DFT results

Q: What does BEEF-vdW give for Ni4CoCu3O8 (R-3m, No. 166) (on the lattice of Pd4CoCu3O8) (remark: doubtful)?
A: The magnetic moment is 0.23 μB/atom.

Task: estimate the WC result for TiFe2Al (P4/mmm, No. 123) (-0.75% biaxial strain in the (100) plane).
Answer: magnetic moment 0.04 μB/atom
Experiment gives unstrained TiFe2Al (phase not stated) a saturation moment per atom of 0.0275 μB (4.2 K).

Q: What does DFT-PBEsol give for Fe8Co4SiGe3 (P-43m, No. 215)?
A: The magnetic moment is 1.24 μB/atom.

Task: estimate the hybrid DFT (HSE06) result for CsGdS2 (P63/mmc, No. 194).
Answer: magnetic moment 1.75 μB/atom

Q: What does HSE03 give for BaAgCrTe3 (P21/m, No. 11) (spins ferromagnetic)?
A: The magnetic moment is 0.50 μB/atom.

Q: What does hybrid DFT (HSE06) give for KCoF3 (P4/mmm, No. 123)?
A: The magnetic moment is 0.00 μB/atom.

Task: estimate the rVV10 result for W2VSe4Te2 (P3m1, No. 156) (-3% biaxial strain in the (0001) plane).
Answer: magnetic moment 0.10 μB/atom

Q: What does DFT (r2SCAN) give for Ru5Cu2Ni (R-3m, No. 166)?
A: The magnetic moment is 0.25 μB/atom.

Q: What does DFT (r2SCAN) give for Eu3ScPt4 (P4/mmm)?
A: The magnetic moment is 2.59 μB/atom.

Q: What does DFT (r2SCAN) give for ZnIrF6 (R-3, No. 148)?
A: The magnetic moment is 0.12 μB/atom.

Q: What does DFT-PBEsol give for Fe4IrCd5 (P4/mmm)?
A: The magnetic moment is 0.98 μB/atom.

Q: What does TASK give for EuCuSF (P4/nmm) (+1% uniaxial strain along [001])?
A: The magnetic moment is 1.75 μB/atom.

Task: estimate the rMS-RPBEl result for Ni3RhPt2 (P3m1).
Answer: magnetic moment 0.55 μB/atom

Task: estimate the HSE06+D3(BJ) result for VSn2S6 (C2/m).
Answer: magnetic moment 0.11 μB/atom

Q: What does DFT (r2SCAN) give for MnN (I4/mmm, No. 139)?
A: The magnetic moment is 0.00 μB/atom.

Q: What does MS0 give for UAsTe (P4/nmm, No. 129) (+1.5% biaxial strain in the (001) plane)?
A: The magnetic moment is 0.82 μB/atom.
In experiments on unstrained UAsTe (I4/mmm), the saturation moment per atom is 0.43 μB (magnetization).

Q: What does DFT (LDA) give for HfVSnS6 (P3m1, No. 156) (spins alternating (10-10) planes)?
A: The magnetic moment is 0.00 μB/atom.

Q: What does DFT (r2SCAN) give for Mg2Sc3MnS8 (R-3m, No. 166) (at 2 GPa)?
A: The magnetic moment is 0.29 μB/atom.

Q: What does HSE03 give for Co2Ag3Ir3 (Amm2)?
A: The magnetic moment is 0.94 μB/atom.

Task: estimate the DFT-PBEsol result for Mn2CoPd3 (Cmmm, No. 65).
Answer: magnetic moment 1.70 μB/atom

Task: estimate the DFT-PBEsol result for cubic perovskite CsMnCl3 (+3% biaxial strain in the (001) plane, other dimensions held).
Answer: magnetic moment 0.00 μB/atom

Task: estimate the rVV10 result for NpOI (P4/nmm, No. 129).
Answer: magnetic moment 1.33 μB/atom

Task: estimate the DFT-PBEsol result for Fe2Pd5 (Immm) (on the lattice of Fe2Co5).
Answer: magnetic moment 0.90 μB/atom

Task: estimate the DFT (r2SCAN) result for HfMnRhNi (F-43m, No. 216).
Answer: magnetic moment 1.23 μB/atom

Q: What does r2SCAN+rVV10 give for Fe3SiTe2 (P63/mmc, No. 194)?
A: The magnetic moment is 1.14 μB/atom.

Task: estimate the PBEsol+SOC result for Co4Al3Si (P4/mmm) (at 10 GPa).
Answer: magnetic moment 0.12 μB/atom

Task: estimate the DFT (r2SCAN) result for UFeSe3 (Cmcm) (remark: doubtful: it relaxed to a cell whose proportions differ from the given one's by over 8%).
Answer: magnetic moment 1.20 μB/atom

Task: estimate the vdW-DF-C09 result for Ba2Ti2O5 (Pmmm, No. 47).
Answer: magnetic moment 0.05 μB/atom

Task: estimate the hybrid DFT (HSE06) result for TiMoCu4Ag2 (P-4m2, No. 115).
Answer: magnetic moment 0.77 μB/atom

Q: What does HSEsol give for V2Ni12Si7 (P-3, No. 147) (on the lattice of Hf2Ni12Si7)?
A: The magnetic moment is 0.29 μB/atom.

Q: What does DFT (r2SCAN) give for elpasolite Cs2KVF6?
A: The magnetic moment is 0.20 μB/atom.

Q: What does DFT-PBEsol give for NbCo3Si2 (P4/mmm, No. 123) (on the lattice of NbCo3Ge2)?
A: The magnetic moment is 0.16 μB/atom.